At the MACE-MPA-0+D3(BJ) (machine-learned potential) level, beta-cristobalite SiO₂ in I-42d shows a mean atomic volume of 14.8 Å³/atom. Measurements on SiO2 (P3221) find a volume of 12.55 Å³/atom (diffraction).

At the PW91 level, the magnesium oxide MgO in F-43m shows a mean atomic volume of 12.4 Å³/atom. Experiment gives MgO (Fm-3m) a volume of 9.35 Å³/atom (300 K, diffraction).

According to PBE+D3(BJ), AlOI in Pmmn has a mean atomic volume of 19.0 Å³/atom.

At the PBEsol level, the titanium niobium nitride Ti₃Nb₂N₅ in R-3m (+1.6% biaxial strain in the (10-10) plane) shows a mean atomic volume of 10.0 Å³/atom.

At the PBEsol level, Pb3C2Ge in Cm shows a mean atomic volume of 22.1 Å³/atom.

At the PET-OMat-S (machine-learned potential) level, Pt₆GeIn in P4/mmm (at 1.5 GPa) shows a mean atomic volume of 15.9 Å³/atom.

According to PBEsol, NbNiAl₂ intermetallic in I-4m2 (+3% biaxial strain in the (001) plane) has a mean atomic volume of 14.8 Å³/atom.

At the r²SCAN level, Cu6AlGe in Pmm2 (-1% biaxial strain in the (100) plane) shows a mean atomic volume of 12.0 Å³/atom.